DFT results

[r2SCAN meta-GGA] BaPr2Sc2O7 (P42/mnm): enthalpy of formation = -3.64 eV per atom
[r2SCAN meta-GGA] ThPd2Sn (Fm-3m), no spin: enthalpy of formation = -0.79 eV per atom
[r2SCAN meta-GGA] Rb2SnTe5 (I4/mcm): enthalpy of formation = -0.66 eV per atom
[r2SCAN+rVV10] Ba3Bi2Te2S4 (R-3m): enthalpy of formation = -1.47 eV per atom
[r2SCAN meta-GGA] Li2Mn5Al5 (P4/mmm): enthalpy of formation = -0.20 eV per atom
[r2SCAN+D4] NbSeCl3 (P2/c): enthalpy of formation = -1.40 eV per atom
[r2SCAN+U] NaCrF4 (P21/c): enthalpy of formation = -3.07 eV per atom
[r2SCAN+rVV10] Lu2OSe2 (P21/m): enthalpy of formation = -2.72 eV per atom
[r2SCAN meta-GGA] Ca2BN2(N3) (I-4m2): enthalpy of formation = -0.83 eV per atom
[r2SCAN meta-GGA] Na2MnVO4 (Pc): enthalpy of formation = -2.18 eV per atom
[r2SCAN meta-GGA] Pd2CuGa6 (P-3m1): enthalpy of formation = -0.33 eV per atom
[r2SCAN meta-GGA] K4Al3Si3O12Cl (P-43n): enthalpy of formation = -2.95 eV per atom
[DFT (PBE)] V3PN (Cmcm): enthalpy of formation = -0.96 eV per atom
[optB86b-vdW] silver(I) nitrite (AgNO2) (Imm2): enthalpy of formation = -0.20 eV per atom [lab value: formation enthalpy -45.08 kJ/mol (298.15 K, evaluated value quoted from National Bureau of Standards Technical Note 270)]
[r2SCAN+rVV10] Fe3Te (P4/nmm): enthalpy of formation = 0.04 eV per atom
[r2SCAN meta-GGA] EuZr4S5 (P-6m2): enthalpy of formation = -1.89 eV per atom
[r2SCAN+rVV10] TlAgCdSe2 (I-4m2): enthalpy of formation = -0.43 eV per atom
[r2SCAN meta-GGA] PbCO3 (P212121): enthalpy of formation = -1.45 eV per atom [lab value: PbCO3 (cerussite, Pnma): formation enthalpy -167.2 kcal/mol]
[r2SCAN meta-GGA] TlBCl4 (I41/amd): enthalpy of formation = -1.13 eV per atom
[r2SCAN+U+rVV10] MnNbCl6 (P312): enthalpy of formation = -1.53 eV per atom
[r2SCAN meta-GGA] GdMn2 (Cmcm): enthalpy of formation = -0.04 eV per atom
[r2SCAN meta-GGA] SrMg3Pd2 (P6/mmm): enthalpy of formation = -0.49 eV per atom
[r2SCAN meta-GGA] SrCa(CO3)2 (P21/c): enthalpy of formation = -2.42 eV per atom
[DFT (PBE)] tin(II) sulfide (SnS) (Immm): enthalpy of formation = -0.26 eV per atom [lab value: SnS (Pnma): formation enthalpy -100 kJ/mol (298 K)]